Calculated properties

Q: What does HSE give for wurtz-stannite Ag2CdSiS4?
A: The calculated minimum direct energy gap is 2.21 eV and the calculated band gap including spin-orbit coupling is 2.20 eV.
In the lab, Ag2CdSiS4 (Pmn21) shows a band gap of 2.56 eV (powder, diffuse reflectance).

Q: What does HSE give for SrMn2P2 (space group I4/mmm)?
A: The calculated minimum direct energy gap is 1.31 eV.